At the r2SCAN meta-GGA level, Hf3ZrSi2 (space group Fmm2) shows a total magnetic moment per atom of 0.00 Bohr magnetons per atom.
At the r2SCAN+rVV10 level, HgK₂GeSe₄ (space group I4̄2m) shows a V/N of 27.1 A^3/atom.
According to r2SCAN+rVV10, Cs₂S₃O₁₀ (space group P1̄) has a compression modulus of 18 GPa.
At the r2SCAN+rVV10 level, RbBaInP2 (space group C2/m) shows a calculated Eg (direct) of 1.72 eV.
According to a hybrid's calculation of manganese's light (HSE06 ΔSCF on r2SCAN+U's structure, scaled to measurement), HfMgLaSrO₅F (space group P2₁) has a Mn²⁺ photoluminescence (PL) energy of 1.52 eV.
At the DFT (PBEsol) level, MgHfPd (space group P4/nmm) shows a formation energy of -0.53 eV atom⁻¹.
According to r2SCAN meta-GGA, Li2Ca6YMg2Co4MnSi8O32 (space group P1) has an E_compound − E_competing phases of 45 meV per atom.
At the r2SCAN+rVV10 level, GaAc₄N₅ (space group Cmc2₁) shows a total magnetic moment per atom of 0.00 Bohr magnetons per atom.